Simulation summary

Crystal; Space group; Case; experiment; Theory; Result
K2SrBe2F8; R-3m, rhombohedral; -; -; DFT-r2SCAN; computed smallest direct gap 8.439 eV
InAlPAs; P3m1; -3% uniaxial strain along [1-100]; -; DFT-HSE06; "computed smallest direct gap 1.467 eV; hole eff. mass (directional harmonic avg.) 0.242 m0; strain energy Es 7.049 meV per atom; tension-positive uniaxial stress -3.054 GPa"
Sn2PtS3Se3; P3m1, trigonal; -0.8% biaxial strain parallel to (0001); -; DFT (LDA); computed smallest direct gap 1.024 eV
InLiO2; P63/mmc; on the lattice of YLiO2; -; DFT-HSE06; computed smallest direct gap 2.981 eV
Pb2NbN3; C2/c, monoclinic; -; -; DFT-HSE06; computed smallest direct gap 2.109 eV
Pb5Se4Te; I4/mmm, tetragonal; -; -; DFT-HSE06; computed smallest direct gap 0.660 eV
Ba2La2Cu2Se3S3; Pm, monoclinic; +3% biaxial strain parallel to (001); -; SCAN; computed smallest direct gap 1.255 eV
C18H8N4O2; P2_1/c, monoclinic; at 4 GPa; -; LAK; computed smallest direct gap 1.377 eV
RbCdCl2Br; P4/mmm, tetragonal; uniaxial [001] strain of +1%; -; r2SCAN+D3(BJ); computed smallest direct gap 2.742 eV
La2C2N4ClF; Pm; -; -; M06; computed smallest direct gap 5.617 eV
SrTaNO2; Ima2, orthorhombic; -3% biaxial strain parallel to (001); unstrained SrTaNO2 (alloy, I4/mcm): band gap = 2.2 eV; CAM-B3LYP; computed smallest direct gap 4.591 eV
Ca2MgO3; P-3m1, trigonal; -; -; evGW0@r2SCAN; computed smallest direct gap 6.899 eV
In3Ga4SbAs6; Cm, monoclinic; -1% biaxial strain parallel to (001); -; DFT-HSE06; computed smallest direct gap 0.349 eV
BaGa2In2O7; R32, rhombohedral; -; -; DFT-HSE06; computed smallest direct gap 3.225 eV
InGaPAs; Pmm2, orthorhombic; -1.6% biaxial strain parallel to (001); -; DFT-PBEsol; computed smallest direct gap 0.316 eV
CsNa2Bi; R3m, rhombohedral; -; -; DFT-HSE06; computed smallest direct gap 0.333 eV
Cs3Au2Cl3IBr; I-4m2, tetragonal; -; -; DFT-HSE06; computed smallest direct gap 2.280 eV
CaCdOS; P6_3mc, hexagonal; +1.5% strain along the [0001] axis, no transverse cell relaxation; -; PBEsol+D3; computed smallest direct gap 1.540 eV
Hg3GeO4; P1, triclinic; -; -; MS2; computed smallest direct gap 2.435 eV
Tl2Cu2ZrSe4; C2/m, monoclinic; +0.5% biaxial strain parallel to (001); -; DFT-HSE06; computed smallest direct gap 0.974 eV
CsRbCa2Bi2; P4mm; -; -; DFT-HSE06; "computed smallest direct gap 1.581 eV; hole eff. mass (directional harmonic avg.) 1.956 m0"
MgSnO2; Pmmn, orthorhombic; -; -; revTPSS; computed smallest direct gap 1.814 eV
Rb2K2CdBi2; R-3m, rhombohedral; -1% biaxial strain parallel to (10-10); -; DFT-HSE06; computed smallest direct gap 0.975 eV
NaScS2; R-3m, rhombohedral; uniaxial [11-20] strain of -1.5%; -; GW (G₀W₀@HSE06); computed smallest direct gap 4.651 eV
CH7Ga3O; P-1, triclinic; at 1.5 GPa; -; DD-r2SCANH; computed smallest direct gap 4.508 eV
Pb2OSe; P4/nmm, tetragonal; -; -; WC; computed smallest direct gap 1.371 eV
S (sulfur); P3_221, trigonal; uniaxial [0001] strain of +0.5%; -; RS-DDH; computed smallest direct gap 3.877 eV
Y2Ga4ScAlN8; Amm2, orthorhombic; -; -; DFT-HSE06; "computed smallest direct gap 3.146 eV; median energy of optical transitions 7.649 eV"
C20H20S2; P-1, triclinic; at 2 GPa; -; r2SCAN0; computed smallest direct gap 4.091 eV
AsSe (arsenic monoselenide); P2_1/c, monoclinic; -; -; ωB97X; computed smallest direct gap 6.639 eV
PbBiPO6; P312, trigonal; -; -; DFT-HSE06; "computed smallest direct gap 2.586 eV; hole eff. mass (directional harmonic avg.) 0.667 m0"
Zn3InAlSe6; R3, rhombohedral; (0001) biaxial strain, ε∥ = +3%, ε⊥ = 0; -; DFT-r2SCAN; computed smallest direct gap 1.644 eV